Simulation summary

Within HSE06@PBE, SrMgBr₄ in R3̄m is found to have a theoretical band gap of 3.69 eV.

HfO₂ in P4₂/nmc (-1% (001) biaxial strain) was studied in HSE06@PBE, where its theoretical band gap equals 6.45 eV. Measurements on unstrained HfO2 (amorphous) find a band gap of 5.7 eV (electron energy loss spectroscopy).

CdMnSe2 in Pm was studied in PBE+U, where its theoretical band gap equals 1.10 eV.

Within HSE06, stishovite (SiO2) in P42/mnm (at 3 GPa) is found to have a theoretical band gap of 7.37 eV. As measured, SiO2 (P42/mnm) at ambient pressure has an optical gap of 8.75 eV (single crystal, 290 K, optical absorption threshold).

LuYAl₂O₆ in P4/mmm was studied in PBEsol, where its theoretical band gap equals 2.88 eV.

Within PBE0, ordered In₀.₅Ga₀.₂₅Al₀.₂₅Sb in P4̄m2 is found to have a theoretical band gap of 1.35 eV.

HfZr2CN2 in P3m1 (-3% biaxial strain in the (11-20) plane) was studied in PBE, where its theoretical band gap equals 0.00 eV.

ordered Hf₀.₅Zr₀.₅Ge₀.₅Si₀.₅O₄ in I4̄ was studied in HSE06@PBE, where its theoretical band gap equals 6.12 eV.

rock-salt BaS in Fm3̄m was studied in HSE06@PBE, where its theoretical band gap equals 3.06 eV. As measured, it has a band gap of 4.0 eV.

ordered In₀.₇₅Ga₀.₂₅P in P4̄3m (uniaxially strained by -3% along [111], zero transverse strain) was studied in PBE0@PBE, where its theoretical band gap equals 2.34 eV. As measured, In0.75Ga0.25P (P63mc) has a band gap of 1.6 eV (nanostructure, 10 K, photoluminescence assigned to band-to-band emission).

CoNiGe₄ in P4/nmm was studied in PBE, where its theoretical band gap equals 0.00 eV.

MgZnGeO4 in I212121 (+2.4% uniaxial strain along [010], other dimensions held) was studied in HSE06@PBE, where its theoretical band gap equals 4.13 eV.

Within HSE06@PBE, KAg₂AsO₄ in I4̄2m ([110] axis strained uniaxially by +3%) is found to have a theoretical band gap of 1.70 eV.

Within PBEsol, Zn4SiGe3N8 in P1 is found to have a theoretical band gap of 1.90 eV.

TiMoN in Imma was studied in PBEsol, where its theoretical band gap equals 0.00 eV.

Within PBE, a two-dimensional structure of MoS₂ (biaxially strained in plane by +1%) is found to have a theoretical band gap of 1.44 eV.

Within revPBE, Ta2WMoSi8 in Cmm2 (-2% biaxial strain in the (100) plane) is found to have a theoretical band gap of 0.00 eV.

β-Y₂Si₂O₇ in C2/m (ε_biax = +1.5% in the (100) plane, all other strains zero) was studied in HSE06@PBE, where its theoretical band gap equals 6.59 eV.

Within RPBE, ZnSiS3 in R3c (+2% uniaxial strain along [0001]) is found to have a theoretical band gap of 0.27 eV.

Within HSEsol, In₈P₃NAs₄ in R3m is found to have a theoretical band gap of 0.00 eV.

cubic SrTiO₃ (ε_biax = -3.6% in the (110) plane, all other strains zero) was studied in PBE, where its theoretical band gap equals 1.84 eV. As measured, unstrained SrTiO3 (cubic perovskite, Pm-3m) has a band gap of 3.2 eV.

ordered CdS₀.₂₅Se₀.₅Te₀.₂₅ in P3m1 (-2% (0001) biaxial strain) was studied in HSE06, where its theoretical band gap equals 0.51 eV.

Within PBEsol, ordered Cd₀.₂₅Mg₀.₇₅S₀.₅Se₀.₅ in Cmm2 (+0.75% (001) biaxial strain) is found to have a theoretical band gap of 2.11 eV.

Within PBEsol, NaBiS₂ in R3̄m (-1% (0001) biaxial strain) is found to have a theoretical band gap of 1.43 eV. As measured, NaBiS2 (alloy, Fm-3m) has a band gap of 1.4 eV (nanostructure, optical absorption).

Al₃PSb₂ in P3m1 was studied in HSE06, where its theoretical band gap equals 0.99 eV.

TiWAl₆ in C2/m (uniaxially strained by +3% along [010], zero transverse strain) was studied in WC, where its theoretical band gap equals 0.00 eV.

AgZnAs in F-43m was studied in PBEsol, where its theoretical band gap equals 0.00 eV.

ordered AlAs₀.₅Sb₀.₅ in P4̄m2 was studied in BLYP, where its theoretical band gap equals 0.83 eV.

HfTiGe2 in Pmma (+1% biaxial strain in the (001) plane) was studied in PBEsol, where its theoretical band gap equals 0.00 eV.

Within AM05, ordered Sn₀.₁₂₅Ge₀.₁₂₅Si₀.₇₅ in R3m is found to have a theoretical band gap of 0.23 eV.

Na₂Be₂O₃ in P2₁/c (+2.25% shear, axes [001] and [010]) was studied in HSE06@PBE, where its theoretical band gap equals 6.18 eV.

InGaAlSb3 in Imm2 (+1% biaxial strain in the (100) plane) was studied in HSE06@PBE, where its theoretical band gap equals 0.68 eV.